| formula | space group | system | method | volume [Å³/atom] | lab value |
|---|---|---|---|---|---|
| Al2TiHf3C2 | P3m1, trigonal | biaxially strained by +0.75% in the (10-10) plane | DFT-r2SCAN | 16.1 | - |
| GePb4C | P3m1, trigonal | - | optB88-vdW | 28.0 | - |
| InP | - | - | DFT-PBE | 26.7 | volume 25.03 Å³/atom (diffraction) |
| Bi3SbSeTe5 | Cm, monoclinic | biaxially strained by -1% in the (100) plane | GFN1-xTB (tight binding) | 29.3 | - |
| SnGe3O8 | Immm | +0.8% uniaxial strain along [010] | PET-OMat-S+D3(BJ) (machine-learned potential) | 10.4 | - |
| Si3C | Pmn2_1, orthorhombic | - | DFT-PBEsol | 14.7 | - |
| ordered AlP0.25As0.75 | Amm2, orthorhombic | - | DFT-PBE | 22.8 | - |
| MgSO4 | Cmcm, orthorhombic | +2.4% [010] uniaxial strain | PET-OMat-S (machine-learned potential) | 11.7 | unstrained MgSO4 (Cmcm): volume 11.03 Å³/atom (300 K, diffraction) |
| Li2AgHF2 | P-3m1 | +3% biaxial strain in the (0001) plane | DFT-PBEsol | 10.4 | - |
| FeMn | P-6m2, hexagonal | - | DFT (LDA) | 9.8 | - |
| WMg | Cmmm, orthorhombic | biaxially strained by -0.75% in the (001) plane | SCAN | 16.2 | unstrained WMg (P2/c): volume 32.58 Å³/atom (diffraction) |
| Hf2PbBaO6 | Amm2, orthorhombic | - | DFT-PBEsol | 14.1 | - |